| Compound | Symmetry | Case | Theory | Result | experimental value |
|---|---|---|---|---|---|
| CaMg3 | #225 | Cd incorporated on the Mg sublattice (Cd_Mg) (next to 8 Mg), 1/24 substitution | r2SCAN meta-GGA | DOS within ~0.4 eV of EF 0.465 states/eV per atom | - |
| GaAlSbAs | #160 | (11-20) surface, 4.2 Å thick | HSEsol | calculated band gap 2.18 eV | - |
| PtGe4 | #125 | (1 0 1) surface, 3.8 Å thick | DFT (PBEsol) | E_surf 0.74 J m-2 | - |
| Mn3Co3Sn2 | #38 | Ti incorporated on the Mn sublattice (Ti_Mn) (site 1 of 2), 8.33% Ti-doped | DFT (PBE) | DOS within ~0.4 eV of EF 1.077 states/eV per atom; spin polarisation near the Fermi level -33.12 %; net spin magnetization integrated over the cell 43.65 Bohr magnetons; largest on-site spin moment 2.567 Bohr magnetons | - |
| Ti2WMoAl12 | #139 | neutral missing Ti atom (v_Ti), 32 atoms/cell | DFT (PBEsol) | average outward relaxation of the first-neighbor shell around the defect -0.017 Å; maximum host-atom displacement Δr_max 0.125 Å | - |
| Cd5Se4Te | #119 | (1 0 0) surface, 6.7 Å thick | MACE-MPA-0 (machine-learned potential) | E_surf 0.26 J m-2 | - |
| SnSiGeC | #160 | - | DFT (PBEsol) | DOS within ~0.4 eV of EF 0.077 states/eV per atom | - |
| MgZn3Cl8 | #1 | - | SevenNet-l3i5 (machine-learned potential) | enthalpy of formation -1.35 eV atom⁻¹ | - |
| 4H-Ag | P63/mmc | (10-10) surface, 7.6 Å film | SCC-DFTB (tight binding) | calculated band gap 0.00 eV | bulk Ag (Fm-3m): band gap 0 eV (a metal, no gap) |
| Cs2Nb2I3Br3 | #38 | Cl incorporated on the I sublattice (Cl_I) (5-fold site), 1/9 substitution | DFT-LDA | substitution energy -0.74 eV | - |
| NbSn2Se6 | C2/m | sheet, 1 layer | DFT-LDA | vacuum work function 5.68 eV | - |
| PdNiBi2 | #164 | (11-20) surface, 8.4 Å thick | DFT (PBEsol) | vacuum work function 4.40 eV | - |